zincblende AlP (F-43m, #216) / GFN1-xTB (tight binding) / shear modulus (Hill average) 36.63 GPa / Young's modulus (Hill average) 93.19 GPa / elastic constant C11 101.5 GPa / elastic constant C12 51.41 GPa / elastic constant C44 47.29 GPa / Poisson's ratio (Hill average) 0.272
Cs4SnGeICl11 (Cm) / PET-OMAD-S (machine-learned potential) / shear modulus (Hill average) 6.15 GPa / Young's modulus (Hill average) 15.45 GPa / highest zone-centre vibration of the computed cell 311.8 cm⁻¹ / energy of mixing from Cs4SnGeCl12 and Cs4SnGeI12 in the R-3m structure 7.067 meV/atom / Poisson's ratio (Hill average) 0.256 / longitudinal speed of sound in a polycrystal 2.272 km/s
Cs2Pb2I5Br (I4/mmm, #139) / PET-OMAD-S+D3(BJ) (machine-learned potential) / shear modulus (Hill average) 7.69 GPa / Young's modulus (Hill average) 20.38 GPa / highest zone-centre vibration of the computed cell 151.6 cm⁻¹ / Poisson's ratio (Hill average) 0.325 / longitudinal speed of sound in a polycrystal 2.401 km/s / transverse speed of sound in a polycrystal 1.222 km/s
Hf2Zr3TaN6 (P3m1) / PET-MAD-S 1.6 (machine-learned potential) / shear modulus (Hill average) 175.4 GPa / Young's modulus (Hill average) 417.6 GPa / elastic constant C11 470.0 GPa / elastic constant C12 101.7 GPa / elastic constant C13 91.68 GPa / elastic constant C33 515.9 GPa
Ag3NbO4 (C2/c, #15) / PET-OMat-S (machine-learned potential) (remark: doubtful: it relaxed to a cell whose proportions differ from the given one's by over 8%) / shear modulus (Hill average) 11.68 GPa / Young's modulus (Hill average) 32.26 GPa / highest zone-centre vibration of the computed cell 760.7 cm⁻¹ / Poisson's ratio (Hill average) 0.381 / longitudinal speed of sound in a polycrystal 3.164 km/s / transverse speed of sound in a polycrystal 1.387 km/s
VNiSi (F-43m) / MACE-MPA-0 (machine-learned potential) / shear modulus (Hill average) 61.03 GPa / Young's modulus (Hill average) 163.3 GPa / elastic constant C11 228.8 GPa / elastic constant C12 136.9 GPa / elastic constant C44 73.83 GPa
Ta3Nb4VC2N6 (Cm) / MACE-MPA-0 (machine-learned potential) / shear modulus (Hill average) 124.9 GPa / Young's modulus (Hill average) 333.0 GPa / highest zone-centre vibration of the computed cell 570.1 cm⁻¹ / energy of mixing from Ta3Nb4VN8 and Ta3Nb4VC8 in the Cm structure 24.12 meV/atom / Poisson's ratio (Hill average) 0.333 / longitudinal speed of sound in a polycrystal 6.972 km/s
Sn2GeSiO8 (Imm2, #44) / r²SCAN+D3(BJ)-ATM / shear modulus (Hill average) 109.8 GPa / Young's modulus (Hill average) 284.1 GPa
ScGaAl2O6 (R3) / LDA / shear modulus (Hill average) 110.8 GPa / Young's modulus (Hill average) 286.5 GPa / elastic constant C11 409.0 GPa / elastic constant C12 180.8 GPa / elastic constant C13 133.3 GPa / elastic constant C33 364.8 GPa
HgTe (F-43m, #216) / PBE+D3 (remark: doubtful) / shear modulus (Hill average) 9.26 GPa / Young's modulus (Hill average) 25.73 GPa / elastic constant C11 45.17 GPa / elastic constant C12 35.86 GPa / elastic constant C44 14.62 GPa / Poisson's ratio (Hill average) 0.390 [measured: shear modulus 14.7 GPa, Young's modulus 39.4 GPa (290 K, Hill average from single-crystal stiffnesses), C11 54.8 GPa (zincblende, 290 K), C12 36.6 GPa (zinc blende, 300 K), C44 21.1 GPa (zinc blende, 300 K), Poisson's ratio 0.35 (290 K, Hill average from single-crystal stiffnesses)]
Al8P4Sb3As (R3m, #160) / SevenNet-l3i5 (machine-learned potential) / shear modulus (Hill average) 29.48 GPa / Young's modulus (Hill average) 76.02 GPa / elastic constant C11 102.5 GPa / elastic constant C12 39.27 GPa / elastic constant C13 37.59 GPa / elastic constant C33 106.9 GPa
FeNi5Ga2N2 (I4/mmm, #139) / PET-OMat-S (machine-learned potential) / shear modulus (Hill average) 62.70 GPa / Young's modulus (Hill average) 169.7 GPa / highest zone-centre vibration of the computed cell 678.0 cm⁻¹ / energy of mixing from Fe3GaN and Ni3GaN in the Pm-3m structure -18.56 meV/atom / Poisson's ratio (Hill average) 0.353 / longitudinal speed of sound in a polycrystal 5.899 km/s
CdHg2ZnS4 (Cm, #8) / MACE-MPA-0 (machine-learned potential) / shear modulus (Hill average) 17.64 GPa / Young's modulus (Hill average) 47.59 GPa
MnZn3S4 (Pm-3m, #221) / LDA / shear modulus (Hill average) 52.42 GPa / Young's modulus (Hill average) 133.8 GPa / highest zone-centre vibration of the computed cell 300.2 cm⁻¹ / largest spin moment on one atom 3.696 μB / energy of mixing from MnS and ZnS in the Fm-3m structure 5.291 meV/atom / Poisson's ratio (Hill average) 0.276
Hg4ZnTe5 (Imm2, #44) / PET-OMat-S+D3(BJ) (machine-learned potential) / shear modulus (Hill average) 14.11 GPa / Young's modulus (Hill average) 37.89 GPa / Poisson's ratio (Hill average) 0.343 / longitudinal speed of sound in a polycrystal 2.819 km/s / transverse speed of sound in a polycrystal 1.378 km/s / elastic Debye temperature 142.7 K
VCr3B3C (Amm2) / PET-OMat-S (machine-learned potential) / shear modulus (Hill average) 202.1 GPa / Young's modulus (Hill average) 494.2 GPa / Poisson's ratio (Hill average) 0.223 / longitudinal speed of sound in a polycrystal 9.517 km/s / transverse speed of sound in a polycrystal 5.686 km/s / elastic Debye temperature 923.6 K